Formula, Space group, Case, Method, Remark, Result, measured
ZnHg4S4Te, I-4, -, r²SCAN, -, calculated band gap 0.2 eV, -
Zr2Sn, P63/mmc, -, PET-OMat-S (machine-learned potential), -, B_0 101 GPa, -
hafnium germanate, Cmmm, +2% (001) biaxial strain, GW (G₀W₀@r²SCAN), -, calculated smallest direct gap 3.613 eV, -
InGa2NAs2, Imm2, -, HSE, -, formation energy per atom -0.1 eV per atom, -
hafnium molybdate, P-3m1, "under biaxial strain of -3.6% in the (0001) plane, other dimensions fixed", r²SCAN+D3(BJ), without LO-TO splitting, highest Γ-point phonon frequency 1078 cm-1, -
Ta4Ti3, P6/mmm, fixed Ta4V3 cell, GGA-PBEsol, -, N(E) within ~0.2 eV of E_F 1.189 states/eV per atom, -
SrBe2As2, I4/mmm, -, HSE, -, calculated smallest direct gap 1.393 eV, -
ZnHgS2, P3m1, on the lattice of ZnHgSe2, r²SCAN+SOC, -, calculated band gap 0.4 eV, -
WV2, Fd-3m, -, GGA-PBEsol, -, B_0 251 GPa, -
FrLuTe2, P63/mmc, -, HLE16, -, direction-averaged hole mass m_h (harmonic mean) 0.590 m_0, -
Sn2PbSi5, P-42m, -, GGA-PBEsol, -, wavenumber of the lowest-lying optical phonon at the Brillouin zone centre (negative if imaginary) 50.93 cm-1, -
SrCaN4, C2, "ε_[010] = -1%, uniaxial", TASK, -, N(E) within ~0.2 eV of E_F 0.431 states/eV per atom, -
Ni3In, P63/mmc, "under biaxial strain of +4.5% in the (11-20) plane, other dimensions fixed", PET-OMat-S (machine-learned potential), -, strain-induced change in total energy 51.12 meV atom⁻¹; mean biaxial stress (tension positive) 12.33 GPa, -
trigonal magnesium antimonide, -, "ε_[0001] = +0.5%, uniaxial", DFT-LDA, -, strain-induced change in total energy 0.144 meV atom⁻¹; axial stress under uniaxial loading (tensile positive) 0.356 GPa, -
BAl2PAs2, Immm, -, r²SCAN, -, ρ 4.278 g/cc; mean NN distance 2.350 Å; lattice parameter a 3.393 Å; cell length b 5.224 Å; cell parameter along the c axis 10.76 Å; average B-site bond length (6 nearest neighbors) 2.403 Å, -
Mg2CdZn3Te6, P3m1, -, MACE-MPA-0+D3(BJ) (machine-learned potential), -, wavenumber of the lowest-lying optical phonon at the Brillouin zone centre (negative if imaginary) 18.91 cm-1, -
Sr2MgAg, R3m, -, r²SCAN, -, phonon contribution to the basal-plane electrical resistivity at 300 K 15.18 uOhm cm; phonon-limited resistivity along the c axis at 300 K 18.86 uOhm cm; λ_e-ph 0.258; electronic mean free path ℓ at 300 K 11.23 nm, -
Fe5In, P-3m1, -, MS2, doubtful: it includes the strain energy of another functional's geometry, formation energy per atom 0.1 eV per atom, -
KYSe2, R-3m, -, optB86b-vdW+U, -, calculated smallest direct gap 2.650 eV, -
Ru2Ni, P-3m1, -, GGA-PBEsol, without LO-TO splitting, highest Γ-point phonon frequency 259 cm-1, -
NbRh3, Pm-3m, -1.5% (110) biaxial strain, GGA-PBEsol, -, mean atomic volume 14 Å³ per atom, unstrained NbRh3 (Pm-3m): volume 14.34 Å³/atom (diffraction)
HfNb2, P-6m2, -, vdW-DF3-opt1, -, wavenumber of the lowest-lying optical phonon at the Brillouin zone centre (negative if imaginary) -94.95 cm-1, -
InGa5As6, Pmm2, -, HSE, -, calculated smallest direct gap 1.080 eV, -
LiCuIn2Te4, I-42m, -, r²SCAN+D3(BJ)-ATM, -, direction-averaged hole mass m_h (harmonic mean) 0.281 m_0, -
SrBi2O6, P-31m, at 6 GPa, r²SCAN, -, low-frequency dielectric constant 11, -
HfNb3Ta4Ge4, Amm2, -, GGA-PBEsol, -, mean atomic volume 17 Å³ per atom, -
ScYPt2, P4/mmm, -, HSE, -, N(E) within ~0.2 eV of E_F 0.454 states/eV per atom; mean carrier speed at the Fermi energy 8.039 10⁵ m/s, -
Ni2B, I4/mcm, +2.4% uniaxial strain along [001], HISS, -, mean atomic volume 8 Å³ per atom, unstrained Ni2B (I4/mcm): volume 8.82 Å³/atom (diffraction)
In4NAs2Bi, R3m, -, DFT-LDA, -, calculated band gap 0.0 eV, -
Fe5NiGa2, I4/mmm, -1% biaxial strain in the (100) plane, GGA-PBEsol, -, mean atomic volume 11 Å³ per atom, -
YCrF6, R-3, -3% (0001) biaxial strain, HSE, -, mean atomic volume 16 Å³ per atom, -
SrAuZnSi2, I-4m2, -, WC, -, formation energy per atom -0.5 eV per atom, -